compound  symmetry  system  theory  remark  result  experiment
HfVO4  Cmmm, orthorhombic  +1.5% (001) biaxial strain  GGA-PBEsol  -  DOS near EF (about ±0.2 eV) 0.629 states/eV per atom; spin polarisation near the Fermi level 100 %; largest local spin magnetic moment μ_spin 1.022 μB; mean in-plane stress σ∥ (positive = tensile) 4.724 GPa  -
ordered Si0.5Sn0.5  R3m, rhombohedral  -  r²SCAN  -  V/N 27.2 Å³/atom  -
SbAl2NP2  I-4m2  -  GGA-PBE  -  V/N 18.8 Å³/atom  -
WMoS4  -  sheet, -0.75% uniaxial strain in its plane, at right angles to a shortest lattice vector  GGA-PBE  -  a-axis lattice constant 3.195 Å; lattice parameter b 5.486 Å; average distance from each atom to its closest neighbor 2.412 Å; out-of-plane distance between the outermost atoms 3.139 Å; shortest center-to-vertex distance in the S coordination polyhedron 2.407 Å; maximum first-shell bond length around sulfur 2.420 Å  -
NiMn  P4/mmm, tetragonal  ε_[001] = +1.5%, uniaxial  GGA-PBE  doubtful  DOS near EF (about ±0.4 eV) 0.943 states/eV per atom  -
Ti7NbN8  C2/m, monoclinic  -  GGA-PBEsol  -  V/N 9.4 Å³/atom  -
Sc2GaIn3N6  Cm, monoclinic  -  mBJ  -  calculated bandgap 2.43 eV  -
Be2Tm2Cr5B2  C2/m, monoclinic  -  GGA-PBE  -  a-axis lattice constant 11.24 Å; lattice parameter b 4.827 Å; c-axis lattice parameter 6.692 Å; cell angle beta (conventional cell) 126.5 °  -
KAgIn2S4  I-4, tetragonal  -  GGA-PBE  -  formation energy per atom -0.64 eV atom⁻¹  -
PdNi3Ge2Si2  Pm  -  GGA-PBEsol  -  a-axis lattice constant 5.329 Å; lattice parameter b 3.401 Å; c-axis lattice parameter 5.823 Å; mass per unit volume 7.614 g/cm³; average distance from each atom to its closest neighbor 2.332 Å; cell angle beta (conventional cell) 90.29 °  -
PdNiSi4  R-3m  -  GGA-PBE  -  DOS near EF (about ±0.2 eV) 0.342 states/eV per atom  -
2H-WSe2  -  ε = +1.6% along [1-100], all other strain components zero  MACE-MPA-0+D3(BJ) (machine-learned potential)  without LO-TO splitting  maximum zone-center phonon frequency (no LO-TO splitting) 296 1/cm  unstrained WSe2 (P63/mmc): highest zone-centre phonon = 310 cm⁻¹ (resonant Raman scattering)
Ni3Cu3Sn2  Pmm2, orthorhombic  ε_[001] = +1%, uniaxial  GGA-PBEsol  -  DOS near EF (about ±0.2 eV) 0.519 states/eV per atom; E(ε) − E(0) 0.448 meV atom⁻¹; uniaxial stress (+ tensile, − compressive) 1.146 GPa  -
LiSbO3  R-3, rhombohedral  using the LiBiO3 cell parameters  r²SCAN  -  me* 0.41 m0  -
LaGaO3  Pm-3m  at 2 GPa  MACE-MPA-0 (machine-learned potential)  -  V/N 11.8 Å³/atom  LaGaO3 (Pnma) at ambient pressure: volume = 11.78 Å³/atom (diffraction)
HfTaNb2N4  P4/mmm, tetragonal  -  GGA-PBE  doubtful: it includes the strain energy of another functional's geometry  formation energy per atom -1.32 eV atom⁻¹  -